First-principles data

Crystal	Space group	System	Method	Result	experiment
Nb3Mo4	R-3	Ta(Nb) defect, dopant: Ta, 16.7%	r2SCAN	density of electronic states g(E) within roughly 0.4 eV on either side of the Fermi level 0.596 states/eV per atom	-
theta-Al2O3	-	-	rigid-ion Morse (force field)	mean atomic volume 8.9 Å^3/atom	volume = 9.37 Å³/atom (diffraction)
AgCuAu2Sn2(1 1 0) slab	Cmme	film thickness 8.0 Å	HSE06	work function φ 4.49 eV	-
ZrTi2Ni9(0001) slab	R-3m	film thickness 18.7 Å	LDA	density of electronic states g(E) within roughly 0.2 eV on either side of the Fermi level 0.318 states/eV per atom	-
K3BP2(1 1 0) slab	C2/c	film thickness 12.3 Å	PBEsol	electron affinity (EA) 1.41 eV	-
La5In2As	I4/mcm	Sn(As) defect, 1-in-4 replacement	r2SCAN	density of electronic states g(E) within roughly 0.4 eV on either side of the Fermi level 0.898 states/eV per atom	-
Rb2HfCl6	R-3	-	N12-SX	calculated bandgap energy 5.56 eV	-
Sc2Co3Al	P63/mmc	-	r2SCAN	elastic constant C33 235.8 GPa; elastic constant C44 37.11 GPa; Voigt-Reuss-Hill Poisson ratio ν_VRH 0.326; polycrystalline longitudinal sound velocity 6.213 km s⁻¹; vt (polycrystal) 3.160 km s⁻¹; Debye temperature ΘD from the average sound velocity 438.6 K	-